PBEsol predicts that ordered Hf0.5Zr0.5O2 [P21] has a unit-cell parameter a of 5.034 Å, a length of lattice vector b of 5.055 Å, a cell length c of 5.240 Å, a crystal density of 8.311 g/cm³, an average nearest-neighbor distance ⟨dNN⟩ of 2.064 Å and a lattice angle β of the conventional cell of 90.02 deg.
HSE06 gives a two-dimensional crystal of ZrHfSe2Te2 (on the lattice of ZrTiSe2Te2) a calculated energy gap of 0.00 eV.
PBE predicts that LiC [Immm] (+1% biaxial strain in the (010) plane) has an electron band mass of 0.63 m_e.
PBE predicts that zinc-blende ZnSe [F-43m] has a mean atomic volume of 23.5 A^3/atom. As measured, it has a volume of 22.55 Å³/atom (diffraction).